DFT results

DFT (PBEsol) predicts that K₂PdBr₄ (potassium tetrabromopalladate(II)) (I4/mmm) has a calculated electronic band gap of 0.00 eV. In experiments on K2PdBr4 (P4/mmm), the optical gap is 1.82 eV (single crystal, 8 K, optical absorption).

rSCAN gives the Mo-Ru compound MoRu (P-6m2) a density of electronic states g(E) within roughly 0.2 eV on either side of the Fermi level of 0.854 states/eV per atom and an average vF of 5.179 10⁵ m/s.

SevenNet-l3i5 (machine-learned potential) predicts that ScGa3N4 (Pm-3m) (remark: without LO-TO splitting) has a maximum zone-center phonon frequency (no LO-TO splitting) of 545 1/cm.

DFT (PBE) predicts that alpha-AlF3 (R-3c) (at 4 GPa) has a cell parameter a of 4.815 Å, a unit-cell parameter c of 12.57 Å, a D_calc of 3.313 g cm⁻³, an avg. NN distance rNN of 1.812 Å, a minimum first-shell coordination distance d_min of Al of 1.812 Å and a maximum first-shell bond length around aluminum of 1.812 Å. When AlF3 (VF3 type, R-3c) at ambient pressure is measured, a = 4.925, c = 12.448 Å. When AlF3 (trigonal, R-3c) at ambient pressure is measured, the density is 3.1 g/cm³.